Calculated properties

compound & space group & case & theory & volume per atom [Å³/atom] & observed \\
\hline
rock-salt TiN & Fm-3m & -1% uniaxial strain along [110] & PBEsol & 9 & unstrained TiN (Fm-3m): volume = 9.49 Å³/atom (diffraction) \\
PbSi₃C₄ & #156 & uniaxially strained by +1.5% along [112̄0] & GFN1-xTB (tight binding) & 13 & - \\
alpha-gallium sesquioxide & #167 & +0.8% equibiaxial strain in (0001) & PBEsol & 10 & unstrained Ga2O3 (C2/m): volume = 10.44 Å³/atom (273 K, diffraction) \\
SnSi3CGe3 & Pmm2 & -3.6% biaxial strain in the (001) plane & PBEsol & 18 & - \\